Computed values

Calculations on orthorhombic IOF3 (space group P212121, #19) with r2SCAN and r2SCAN+rVV10 yield a high-frequency dielectric constant ε∞ of 2.96, an ionic contribution to the dielectric constant of 4.95, a RI of 1.72, a birefringence of 0.092, a sub-bandgap reflectance of 0.070 and an electronic polarisability of 6.99 Å³ per formula unit.
Calculations on MgFeGe2O6 (space group C2/c) with HSE06 yield a high-frequency dielectric constant ε∞ of 3.40, a RI of 1.85, a birefringence of 0.046, a sub-bandgap reflectance of 0.088 and an electronic polarisability of 11.8 Å³ per formula unit.
With HSE06, we obtain for monoclinic CrPSe2S2 (space group C2/m, #12) a high-frequency dielectric constant ε∞ of 6.83, a RI of 2.61, a birefringence of 0.709, a sub-bandgap reflectance of 0.199 and an electronic polarisability of 20.7 Å³ per formula unit.
With HSE06, we obtain for ZnNi(CN)4 (space group P42/mcm) a high-frequency dielectric constant ε∞ of 2.51, a RI of 1.58, a birefringence of 0.120, a sub-bandgap reflectance of 0.051 and an electronic polarisability of 14.2 Å³ per formula unit.
With r2SCAN+U and HSE06, we obtain for triclinic Zr11VO24 (space group P1, #1) a high-frequency dielectric constant ε∞ of 4.60, an ionic contribution to the dielectric constant of 15.1, a RI of 2.14, a birefringence of 0.063, a sub-bandgap reflectance of 0.132 and an electronic polarisability of 54.9 Å³ per formula unit.
With r2SCAN, we obtain for Sn3(PO4)2 (space group P21/c) a high-frequency dielectric constant ε∞ of 3.32, an ionic contribution to the dielectric constant of 4.80, a RI of 1.82, a birefringence of 0.041, a sub-bandgap reflectance of 0.085 and an electronic polarisability of 23.4 Å³ per formula unit.
Calculations on monoclinic TeSe4 (space group Cc, #9) with HSE06 yield a high-frequency dielectric constant ε∞ of 9.59, a RI of 3.10, a birefringence of 0.937, a sub-bandgap reflectance of 0.262 and an electronic polarisability of 28.5 Å³ per formula unit.
Calculations on monoclinic Na2Cu2TeO6 (space group C2/m, #12) with r2SCAN and HSE06 yield a high-frequency dielectric constant ε∞ of 3.31, an ionic contribution to the dielectric constant of 5.20, a RI of 1.82, a birefringence of 0.394, a sub-bandgap reflectance of 0.084 and an electronic polarisability of 14.0 Å³ per formula unit.
Calculations on rhombohedral SrZrO3 (space group R-3c, #167) with HSE06 yield a high-frequency dielectric constant ε∞ of 4.01, a RI of 2.00, a birefringence of 0.026, a sub-bandgap reflectance of 0.111 and an electronic polarisability of 8.34 Å³ per formula unit.
With r2SCAN, we obtain for beta-BiB3O6 a high-frequency dielectric constant ε∞ of 3.60, an ionic contribution to the dielectric constant of 11.8, a RI of 1.90, a birefringence of 0.076, a sub-bandgap reflectance of 0.096 and an electronic polarisability of 11.5 Å³ per formula unit. Measurements on BiB3O6 (C2) find a refractive index of 1.7854 (single crystal, middle principal value). Measurements on BiB3O6 (monoclinic, C2) find an electronic permittivity of 2.9 (single crystal, along b, 300 K, polarized IR reflectivity).
Calculations on rhombohedral GeP2Se6 (space group R3, #146) with HSE06 yield a high-frequency dielectric constant ε∞ of 8.51, a RI of 2.92, a birefringence of 0.626, a sub-bandgap reflectance of 0.240 and an electronic polarisability of 38.1 Å³ per formula unit.
With HSE06, we obtain for hexagonal Na3Sr3GaAs4 (space group P63mc, #186) a high-frequency dielectric constant ε∞ of 7.17, a RI of 2.68, a birefringence of 0.133, a sub-bandgap reflectance of 0.208 and an electronic polarisability of 47.8 Å³ per formula unit.
Calculations on Ag3SbO4 (space group P4122) with HSE06 yield a high-frequency dielectric constant ε∞ of 5.01, a RI of 2.24, a birefringence of 0.005, a sub-bandgap reflectance of 0.146 and an electronic polarisability of 15.2 Å³ per formula unit.
With r2SCAN, we obtain for tetragonal BaSrMg2F8 (space group I-4, #82) a high-frequency dielectric constant ε∞ of 2.08, an ionic contribution to the dielectric constant of 7.87, a RI of 1.44, a birefringence of 0.008, a sub-bandgap reflectance of 0.033 and an electronic polarisability of 11.6 Å³ per formula unit.
Calculations on triclinic MoF4 (space group P1, #1) with HSE06 yield a high-frequency dielectric constant ε∞ of 2.79, a RI of 1.67, a birefringence of 0.219, a sub-bandgap reflectance of 0.063 and an electronic polarisability of 5.49 Å³ per formula unit.
With HSE06, we obtain for Lu4Hf3O12 (space group P-1) a high-frequency dielectric constant ε∞ of 3.91, a RI of 1.98, a birefringence of 0.041, a sub-bandgap reflectance of 0.108 and an electronic polarisability of 28.2 Å³ per formula unit.
With HSE06, we obtain for orthorhombic CsHoZnTe3 (space group Cmcm, #63) a high-frequency dielectric constant ε∞ of 5.92, a RI of 2.43, a birefringence of 0.386, a sub-bandgap reflectance of 0.174 and an electronic polarisability of 31.3 Å³ per formula unit.
Calculations on B6O (space group Cmcm) with r2SCAN yield a high-frequency dielectric constant ε∞ of 5.60, an ionic contribution to the dielectric constant of 0.69, a RI of 2.37, a birefringence of 0.124, a sub-bandgap reflectance of 0.165 and an electronic polarisability of 7.39 Å³ per formula unit.
With r2SCAN, we obtain for orthorhombic Zn2TiON2 (space group Cmc21, #36) a high-frequency dielectric constant ε∞ of 5.87, an ionic contribution to the dielectric constant of 6.68, a RI of 2.42, a birefringence of 0.282, a sub-bandgap reflectance of 0.173 and an electronic polarisability of 10.7 Å³ per formula unit.
With r2SCAN, we obtain for cubic Cd4Be3Si3O12Te (space group P-43n, #218) a high-frequency dielectric constant ε∞ of 3.40, an ionic contribution to the dielectric constant of 4.63, a RI of 1.84, a birefringence of 0.000, a sub-bandgap reflectance of 0.088 and an electronic polarisability of 33.7 Å³ per formula unit.
Calculations on monoclinic Ca2YWO6 (space group P21/c, #14) with HSE06 yield a high-frequency dielectric constant ε∞ of 4.24, a RI of 2.06, a birefringence of 0.029, a sub-bandgap reflectance of 0.120 and an electronic polarisability of 16.1 Å³ per formula unit.
With HSE06, we obtain for monoclinic Cr(SeO3)2 (space group P21/c, #14) a high-frequency dielectric constant ε∞ of 4.31, a RI of 2.08, a birefringence of 0.195, a sub-bandgap reflectance of 0.122 and an electronic polarisability of 16.2 Å³ per formula unit.
Calculations on CsCl-type RbBr (space group Pm-3m, #221) with HSE06 yield a high-frequency dielectric constant ε∞ of 2.78, a RI of 1.67, a birefringence of 0.000, a sub-bandgap reflectance of 0.063 and an electronic polarisability of 6.02 Å³ per formula unit. Experiment gives RbBr (Fm-3m) an electronic permittivity of 2.34 (298 K) and a refractive index of 1.553 (powder, at 589 nm, grain immersion in white light).
Calculations on trigonal Na6OSe2 (space group P-3m1, #164) with HSE06 yield a high-frequency dielectric constant ε∞ of 3.82, a RI of 1.95, a birefringence of 0.028, a sub-bandgap reflectance of 0.104 and an electronic polarisability of 20.8 Å³ per formula unit.